Cl4Cr3InO4 [Fmm2] was studied in rev-vdW-DF2, where its volume per atom equals 17 Å³/atom.

ordered KTa0.5Nb0.5O3 [I4mm] was studied in DFT (r2SCAN), where its volume per atom equals 13 Å³/atom.

intermetallic Ni3Al4 [C2/m] was studied in DFT (PBE), where its volume per atom equals 14 Å³/atom.

Within GFN1-xTB (tight binding), ordered In0.25Ga0.75Sb0.25P0.75 [R3m] is found to have a volume per atom of 24 Å³/atom.

Co2ZrSi2 [I4/mmm] was studied in MACE-MPA-0 (machine-learned potential), where its volume per atom equals 14 Å³/atom.

PTeAsSe2 [Cm] was studied in PBE+D3(BJ), where its volume per atom equals 23 Å³/atom.

Within PET-MAD-S 1.6 (machine-learned potential), hexagonal diamond Sn [P6_3/mmc] is found to have a volume per atom of 36 Å³/atom. When Sn (I41/amd) is measured, the volume is 27.06 Å³/atom (298 K, diffraction).

Cu2O24P6TeTi3 [R3] was studied in DFT (r2SCAN), where its volume per atom equals 13 Å³/atom.